Task: estimate the PET-OMAD-S (machine-learned potential) result for Pb₃S₂Se in Imm2 (remark: doubtful).
Answer: volume 27 Å³ per atom

Q: What does LDA give for an As atom occupying a S lattice site (site 1 of 3) in ordered SnS₀.₇₅Se₁.₂₅ in Pm (1 in every 6 substituted) (remark: doubtful: it includes the strain energy of another functional's geometry)?
A: The substitution energy is 1.4 eV.

Q: What does PBE+D3(BJ) give for a neutral Mo-on-W antisite in WMoS2Te2 in P3m1 (24-atom cell)?
A: The mean outward shift of the defect site's first shell of neighbours is -0.002 Å and the largest shift of a host atom is 0.012 Å.

Task: estimate the PBEsol result for a neutral B-on-Al antisite defect in FeAl₂B₆ in C2/m (27 atoms per supercell).
Answer: mean outward shift of the defect site's first shell of neighbours -0.015 Å and largest shift of a host atom 0.136 Å

Task: estimate the PBEsol result for KTl2Bi3S6 in C2/m (remark: doubtful: it relaxed to a cell whose proportions differ from the given one's by over 8%).
Answer: hole mass (harmonic mean over directions) 0.399 m_e, shear modulus (Hill average) 24.40 GPa, Young's modulus (Hill average) 62.14 GPa, highest zone-centre vibration of the computed cell 241.8 cm⁻¹, energy of mixing from TlBiS2 and KBiS2 in the R-3m structure -1.593 meV/atom and Poisson's ratio (Hill average) 0.274

Task: estimate the MACE-MPA-0 (machine-learned potential) result for Cs₂AgGaCl₆ in P3̄m1.
Answer: shear modulus (Hill average) 3.99 GPa, Young's modulus (Hill average) 10.73 GPa, elastic constant C11 19.14 GPa, elastic constant C12 8.55 GPa, elastic constant C13 3.70 GPa and elastic constant C33 34.08 GPa

Q: What does PBEsol give for ordered Cd₀.₄Zn₀.₆S in Cm?
A: The lattice constant a is 6.766 Å, the lattice constant b is 3.906 Å and the lattice constant c is 16.33 Å.

When Ta (Im-3m) is measured, the shear modulus is 69.2 GPa (bcc), the Young's modulus is 186 GPa (bulk), the C11 is 261 GPa (cubic, single crystal, 298 K, adiabatic), the C12 is 157 GPa (bcc, single crystal, 300 K, adiabatic), the C44 is 82 GPa (single crystal, 300 K) and the Poisson's ratio is 0.342 (fiber).
Q: What does MACE-MPA-0 (machine-learned potential) give for Ta in Im-3m?
A: The shear modulus (Hill average) is 34.27 GPa, the Young's modulus (Hill average) is 97.33 GPa, the elastic constant C11 is 240.6 GPa, the elastic constant C12 is 184.0 GPa, the elastic constant C44 is 38.95 GPa and the Poisson's ratio (Hill average) is 0.420.

Q: What does r2SCAN give for a Ga atom occupying an Al lattice site (next to 4 As) in Al₃PAs₂ in I4̄m2 (1 in every 15 substituted)?
A: The lattice constant a is 3.965 Å, the lattice constant c is 16.82 Å, the mean distance from the doped site to its 4 nearest neighbours is 2.450 Å and the change in volume per atom is -0.030 %.

Q: What does LAK give for YPdAl in P31m?
A: The density of states within about 0.4 eV of the Fermi level is 0.621 states/eV per atom.

Q: What does PBE give for a P atom occupying a Si lattice site (site 4 of 5) in Ge₇Si₅ in P3m1 (1 in every 15 substituted)?
A: The lattice constant a is 3.976 Å, the lattice constant c is 19.62 Å, the mean distance from the doped site to its 4 nearest neighbours is 2.422 Å and the change in volume per atom is 0.170 %.

Q: What does SevenNet-0 (machine-learned potential) give for Mg substituting for Zn in ZnCr2S4 in I41/amd (1 in 4)?
A: The substitution energy is -1.1 eV.

Experimentally, CoSbS (P213) has a = 5.844 Å (ullmannite type, high-pressure modification, 298 K) and a density of 7.08 g/cm³ (ullmannite type, high-pressure modification, 298 K, X-ray density).
Q: What does PBEsol give for CoSbS in P2₁3?
A: The lattice constant a is 5.754 Å, the density is 7.416 g/cm³, the mean distance to the nearest neighbour is 2.355 Å and the mean distance from Sb to its 4 nearest neighbours is 2.501 Å.

Task: estimate the r²SCAN+D3(BJ) result for HfVO4 in Cmmm.
Answer: magnetic moment 0.2 μB per atom

Task: estimate the PBEsol result for a (010) slab of HfTaNbC₃ in Imm2 (6.7 Å slab).
Answer: work function 3.4 eV

Q: What does PBE give for Ag₂PdH₂ in I4/mmm (remark: doubtful: it relaxed to a cell whose proportions differ from the given one's by over 8%)?
A: The density of states within about 0.4 eV of the Fermi level is 0.166 states/eV per atom.

Task: estimate the r2SCAN result for a (100) slab of ordered AlP₀.₂As₀.₈ in I4̄ (17.8 Å slab) (remark: doubtful: it includes the strain energy of another functional's geometry).
Answer: surface energy 1.6 J/m²

Task: estimate the LDA result for the (11-20) surface of Cd2SeTe in P3m1 (8.9 Å film).
Answer: electron affinity 4.2 eV

Experiment gives Li3As (Fm-3m) a = 6.214 Å (powder X-ray diffraction). Experiment gives Li3As (Na3As type, P63/mmc) a density of 2.42 g/cm³.
Task: estimate the PBE result for Li₃As in Fm3̄m.
Answer: lattice constant a 6.154 Å, density 2.728 g/cm³, mean distance to the nearest neighbour 2.665 Å and shortest distance between two atoms 2.665 Å

Task: estimate the HSE06 result for a neutral S vacancy (site 3 of 5) in a sheet of ordered Sc₂Se₀.₅S₂.₅ (30 atoms per supercell) (remark: doubtful).
Answer: electron affinity 4.8 eV

Q: What does RPBE+D3 give for the (110) surface of Rb3BrI2 in P4/mmm (9.1 Å film)?
A: The computed smallest direct gap is 3.388 eV.

Q: What does PBE give for an atomically thin sheet of GeBi₂Se₂Te₂ in R3m (1-layer)?
A: The computed smallest direct gap is 0.928 eV.

Task: estimate the HSE06 result for a (111) slab of Sn (thickness t ≈ 8 Å).
Answer: computed band gap 0.0 eV

Task: estimate the HSE06@PBE result for an atomically thin sheet of ordered Ge₀.₅Si₀.₅P in Cm (2 layers thick) (remark: doubtful).
Answer: electron affinity 3.9 eV

Experimentally, In2Ge2O7 (C2/m) has a volume of 12.73 Å³/atom (300 K, diffraction).
Q: What does PBE give for monoclinic In₂Ge₂O₇?
A: The volume is 13 Å³ per atom.

Q: What does LDA give for a (010) slab of In₂Al₂BAs₅ in Cm (6.0 Å slab)?
A: The electron affinity is 4.9 eV.

In the lab, SrSe (Fm-3m) shows a volume of 30.23 Å³/atom (diffraction).
Q: What does PBE give for rock salt SrSe?
A: The volume is 32 Å³ per atom.

Q: What does GFN1-xTB (tight binding) give for ordered NbWS₂.₅Te₀.₅Se in Pm (remark: doubtful: it relaxed to a cell whose proportions differ from the given one's by over 8%)?
A: The volume is 17 Å³ per atom.

Q: What does PBEsol give for ordered LiTa₀.₅Nb₀.₅O₃ in Amm2?
A: The computed widest gap near the Fermi level is 3.330 eV and the computed gap between filled and empty levels is 3.330 eV.

Task: estimate the PBE result for a (001) slab of orthorhombic CaTiO₃ (5.3 Å slab) (remark: doubtful: it includes the strain energy of another functional's geometry).
Answer: surface energy 0.8 J/m²

Q: What does PBE give for a (010) slab of HfSiO₄ in Cmmm (13.1 Å slab)?
A: The surface energy is 1.1 J/m².

Experimentally, AlAs (F-43m) has an ionisation energy of 6 eV.
Task: estimate the PBEsol result for a (112̄0) slab of wurtzite AlAs in P6₃mc (10.0 Å slab).
Answer: ionization energy 5.5 eV